Lattice constant a, by material and method

### Ba2GdNbO6 (I4/m)
| source | value | notes |
|---|---|---|
| DFT-LDA | 5.883 Å | calculated |
| DFT (PBE) | 6.023 Å | calculated |
| HSE06 hybrid DFT | 5.979 Å | calculated |
| lab | 5.996 Å | powder, 295 K, combined synchrotron X-ray and neutron Rietveld refinement |
| lab | 5.994 Å | tetragonal |
| lab | 5.999 Å | diffraction |

### vacancy-ordered double perovskite Cs2TeBr6 (Fm-3m)
| source | value | notes |
|---|---|---|
| DFT (PBE) | 11.32 Å | calculated |
| PBE0 | 11.21 Å | calculated |
| r2SCAN meta-GGA | 11.06 Å | calculated |
| lab | 10.916 Å | single crystal, 293 K, single-crystal X-ray diffraction |
| lab | 10.873 Å | diffraction |
| lab | 10.919 Å | cubic |

### SiP2O7 (Pa-3)
| source | value | notes |
|---|---|---|
| HSE06 hybrid DFT | 7.671 Å | calculated |
| DFT (PBEsol) | 7.69 Å | calculated |
| DFT (PBE) | 7.741 Å | calculated |
| lab | 7.46 Å | cubic high-temperature form, X-ray powder diffraction |
| lab | 7.475 Å | cubic |
| lab | 7.48 Å | K6_1 type |

### USiS (P4/nmm)
| source | value | notes |
|---|---|---|
| DFT (PBEsol) | 3.711 Å | calculated |
| lab | 3.767 Å | tetragonal |